Compound	Space group	Case	Functional	Remark	Result	lab value
lanthanum aluminum oxide	#140	Ba substituting for La ($\mathrm{Ba_{La}}$), 12.5% Ba	DFT-PBEsol	-	cell parameter a 5.354 Å; c lattice constant 7.592 Å; average bond length at the dopant site (12 nearest neighbors) 2.751 Å; ΔV$_{atom}$/V$_{atom}$ 0.891 %	-
Ga$_3$P$_2$As	#12	Sb substituting for As ($\mathrm{Sb_{As}}$), 1 in 6	DFT-r2SCAN	-	cell parameter a 13.16 Å; unit-cell parameter b 3.916 Å; c lattice constant 11.13 Å; average bond length at the dopant site (4 nearest neighbors) 2.567 Å; ΔV$_{atom}$/V$_{atom}$ 1.379 %	-
Rb3PtH5	P4/mbm	-	DFT-HSE06	-	cell parameter a 7.806 Å; c lattice constant 5.983 Å	-
HfTaPd$_6$	#194	-	DFT-r2SCAN	-	cell parameter a 5.562 Å; c lattice constant 9.251 Å	-
NbNi$_3$	#166	-	DFT-r2SCAN	-	cell parameter a 5.094 Å; c lattice constant 19.33 Å; density 9.251 g/cm³; average nearest-neighbor distance 2.511 Å; smallest interatomic separation 2.473 Å	-
La$_5$P$_4$S	#12	-	DFT-r2SCAN	-	cell parameter a 7.385 Å; unit-cell parameter b 21.34 Å; c lattice constant 4.268 Å	-
Sc2PdAg	Fm-3m	-	DFT-r2SCAN	-	cell parameter a 6.705 Å; density 6.704 g/cm³; average nearest-neighbor distance 2.903 Å; smallest interatomic separation 2.903 Å	-
antimony selenide iodide	#62	Te substituting for I ($\mathrm{Te_{I}}$), 8.33% Te	r2SCAN+D3(BJ)	-	cell parameter a 8.846 Å; unit-cell parameter b 4.145 Å; c lattice constant 10.48 Å; average bond length at the dopant site (2 nearest neighbors) 2.961 Å; ΔV$_{atom}$/V$_{atom}$ -0.186 %	-
ordered Mg$_{0.5}$Zn$_{1.5}$LaAl$_2$	#115	-	DFT-r2SCAN	-	cell parameter a 4.342 Å; c lattice constant 11.03 Å	-
Pt$_3$Al	#140	Ni substituting for Pt ($\mathrm{Ni_{Pt}}$) (site 1 of 2), 1 in 24	DFT-r2SCAN	-	cell parameter a 5.475 Å; c lattice constant 7.802 Å; average bond length at the dopant site (12 nearest neighbors) 2.716 Å; ΔV$_{atom}$/V$_{atom}$ -0.930 %	-
B4PAsSb2	Pmm2	N substituting for As, 1 in 8	DFT-r2SCAN	-	cell parameter a 3.477 Å; unit-cell parameter b 3.481 Å; c lattice constant 9.890 Å; average bond length at the dopant site (4 nearest neighbors) 1.734 Å; ΔV$_{atom}$/V$_{atom}$ -1.923 %	-
NaH$_4$AsO$_5$	#11	N substituting for O ($\mathrm{N_{O}}$) (next to 1 As and 3 H), 5% N	DFT-PBEsol	doubtful: the cells may differ in a second way, such as a distortion that only some of them made, so their differences needn't come from the stated change	cell parameter a 5.474 Å; unit-cell parameter b 7.148 Å; c lattice constant 5.847 Å; average bond length at the dopant site (4 nearest neighbors) 1.465 Å; ΔV$_{atom}$/V$_{atom}$ 0.276 %	-
Ba2AuSb	P4/mmm	La substituting for Ba, 1 in 16	DFT-r2SCAN	-	cell parameter a 5.750 Å; c lattice constant 4.245 Å; average bond length at the dopant site (8 nearest neighbors) 3.320 Å; ΔV$_{atom}$/V$_{atom}$ -1.006 %	-
HfAuIn	#216	Ag substituting for Au ($\mathrm{Ag_{Au}}$), 1 in 16	DFT-r2SCAN	-	cell parameter a 6.430 Å; average bond length at the dopant site (8 nearest neighbors) 2.781 Å; ΔV$_{atom}$/V$_{atom}$ 0.014 %	-
ordered In$_{0.25}$Al$_{0.75}$P$_{0.25}$As$_{0.75}$	#25	Mg substituting for Al ($\mathrm{Mg_{Al}}$) (site 3 of 3), 1 in 12	DFT-r2SCAN	-	cell parameter a 4.050 Å; unit-cell parameter b 4.062 Å; c lattice constant 11.55 Å; average bond length at the dopant site (4 nearest neighbors) 2.540 Å; ΔV$_{atom}$/V$_{atom}$ 1.030 %	-
stishovite (SiO2)	P42/mnm	H substituting for O, 12.5% H	DFT-r2SCAN	-	cell parameter a 4.256 Å; c lattice constant 2.674 Å; average bond length at the dopant site (3 nearest neighbors) 1.927 Å; ΔV$_{atom}$/V$_{atom}$ 3.454 %	-
magnesium boronitride	#123	Pt substituting for B ($\mathrm{Pt_{B}}$), 1 in 8	DFT-r2SCAN	-	cell parameter a 3.088 Å; c lattice constant 7.929 Å; average bond length at the dopant site (2 nearest neighbors) 1.891 Å; ΔV$_{atom}$/V$_{atom}$ 1.332 %	-
Ti$_4$AuC$_2$As	#187	-	DFT-r2SCAN	-	cell parameter a 3.132 Å; c lattice constant 12.78 Å	-
SrVNiAs$_2$	#119	-	DFT-r2SCAN	-	cell parameter a 3.972 Å; c lattice constant 12.53 Å	-
ilmenite-type nickel titanium oxide	-	Pb substituting for Ti ($\mathrm{Pb_{Ti}}$), 1 in 8	DFT-HSE06	not the ground state	cell parameter a 5.072 Å; c lattice constant 13.84 Å; average bond length at the dopant site (6 nearest neighbors) 2.153 Å; ΔV$_{atom}$/V$_{atom}$ 2.374 %	-
WCo$_5$	#189	-	DFT-PBEsol	-	cell parameter a 4.354 Å; c lattice constant 3.987 Å; density 12.14 g/cm³; average nearest-neighbor distance 2.456 Å; smallest interatomic separation 2.444 Å	-
monoclinic TbHO$_2$	-	-	DFT-PBEsol	-	cell parameter a 4.297 Å; unit-cell parameter b 3.632 Å; c lattice constant 5.973 Å; density 7.213 g/cm³; average nearest-neighbor distance 1.625 Å; β angle of the conventional unit cell 108.6 °	a = 6.04, b = 3.69, c = 4.33 Å (X-ray diffraction, on the paper's own axes), density = 6980 kg/m³ (monoclinic)
MnFePt2Ni2	P1	Au substituting for Ni, 1 in 8	DFT-PBEsol	-	cell parameter a 2.679 Å; unit-cell parameter b 4.478 Å; c lattice constant 6.384 Å; average bond length at the dopant site (12 nearest neighbors) 2.696 Å; ΔV$_{atom}$/V$_{atom}$ 2.873 %	-
Pb$_3$Mn$_3$P$_2$TeO$_{14}$	#150	Ge substituting for P ($\mathrm{Ge_{P}}$), 1 in 4	DFT-HSE06	not the ground state	cell parameter a 8.611 Å; c lattice constant 5.307 Å; average bond length at the dopant site (4 nearest neighbors) 1.755 Å; ΔV$_{atom}$/V$_{atom}$ -0.199 %	-
ordered In$_{0.5}$Al$_{0.5}$P$_{0.5}$Sb$_{0.5}$	#9	-	DFT-r2SCAN	-	cell parameter a 8.535 Å; unit-cell parameter b 8.527 Å; c lattice constant 7.275 Å	-
NbCo$_7$	#225	-	DFT-PBEsol	-	cell parameter a 7.083 Å	-
CoNi$_2$Cu$_4$	#71	-	DFT-PBEsol	-	cell parameter a 2.468 Å; unit-cell parameter b 3.577 Å; c lattice constant 17.27 Å; density 9.378 g/cm³; average nearest-neighbor distance 2.451 Å; average distance from Ni to its 12 nearest neighbors 2.488 Å	-
LiSb$_3$O$_8$	#14	-	DFT-r2SCAN	-	cell parameter a 5.624 Å; unit-cell parameter b 4.720 Å; c lattice constant 10.30 Å	a = 5.602 Å (powder, X-ray diffraction, on the paper's own axes)
cadmium diarsenide	#98	-	DFT-HSE06	-	cell parameter a 8.059 Å; c lattice constant 4.701 Å	a = 7.954, c = 4.678 Å
Cs$_2$TcBr$_6$	#225	-	DFT-r2SCAN	-	cell parameter a 10.71 Å; density 4.552 g/cm³; average nearest-neighbor distance 2.798 Å; smallest interatomic separation 2.514 Å	-
La$_6$AuGa	#12	Ge substituting for Ga ($\mathrm{Ge_{Ga}}$), 1 in 4	DFT-r2SCAN	-	cell parameter a 7.836 Å; unit-cell parameter b 7.844 Å; c lattice constant 8.952 Å; average bond length at the dopant site (8 nearest neighbors) 3.233 Å; ΔV$_{atom}$/V$_{atom}$ -0.128 %	-
AgCu$_2$	#8	Zn substituting for Cu ($\mathrm{Zn_{Cu}}$) (site 3 of 6), 1 in 24	DFT-r2SCAN	-	cell parameter a 3.928 Å; unit-cell parameter b 3.939 Å; c lattice constant 15.80 Å; average bond length at the dopant site (13 nearest neighbors) 2.701 Å; ΔV$_{atom}$/V$_{atom}$ 0.455 %	-